Calculated properties

Calculations on DyPtSn (space group P-62m) with r²SCAN yield a volume of 21.5 Å³ per atom.

With r²SCAN, we obtain for Na3TaO4 (space group P2/c) a volume of 12.0 Å³ per atom.

Calculations on Nb5Ti5Ge6 (space group Cm) with r²SCAN yield a volume of 16.2 Å³ per atom.

With r²SCAN, we obtain for Cd3Lu2Gd (space group P4/mmm) a volume of 25.0 Å³ per atom.

Calculations on SnAl3RuNi4La6 (space group P-6m2) with r²SCAN yield a volume of 22.7 Å³ per atom.

Calculations on CsRbSc2O4 (space group P2/m) with r²SCAN+rVV10 yield a volume of 15.2 Å³ per atom.

Calculations on AcRh (space group Pm-3m) with PBE yield a volume of 25.7 Å³ per atom.

With r²SCAN, we obtain for Er2Ni2Ga (space group Immm) a volume of 17.7 Å³ per atom.

With r²SCAN, we obtain for La2O2Te (space group I4/mmm) a volume of 22.4 Å³ per atom. Experiment gives it a volume of 22.13 Å³/atom (diffraction).

Calculations on CaCu5-type Cu5La with r²SCAN yield a volume of 15.5 Å³ per atom.

Calculations on Rb2NaPdF5 (space group I4mm) with r²SCAN yield a volume of 17.7 Å³ per atom.

Calculations on SnLuKO4 (space group Pmc2_1) with r²SCAN+rVV10 yield a volume of 13.5 Å³ per atom.